GFN1-xTB (tight binding) predicts that Sn2Si (space group Imma) has a volume of 29.3 Å³/atom.
MACE-MPA-0 (machine-learned potential) predicts that tetragonal FeCo2Ni (space group No. 123) has a volume of 11.3 Å³/atom.
PBEsol+D3(BJ) gives Mg2Cd2S3Se (space group Cmmm) (-2% biaxial strain in the (010) plane) a volume of 18.3 Å³/atom.
DFT (r2SCAN) gives cubic NiIr (space group No. 221) (at 1.5 GPa) a volume of 12.3 Å³/atom.
SevenNet-0 (machine-learned potential) gives tetragonal Ba2PbSnO6 (space group No. 123) a volume of 15.6 Å³/atom.
PET-OMAD-S (machine-learned potential) predicts that cubic Hg4Te3Se (space group No. 215) (+0.8% uniaxial strain along [110]) has a volume of 33.2 Å³/atom.
rev-vdW-DF2 gives rhombohedral FeZnPBr (space group No. 160) (remark: not the ground state) a volume of 17.5 Å³/atom.
In the lab, unstrained BaMoP2O8 (C2/m) shows a volume of 14.06 Å³/atom (diffraction). MACE-MPA-0 (machine-learned potential) gives yavapaiite-type BaMoP2O8 (+1% uniaxial strain along [001]) a volume of 15.1 Å³/atom.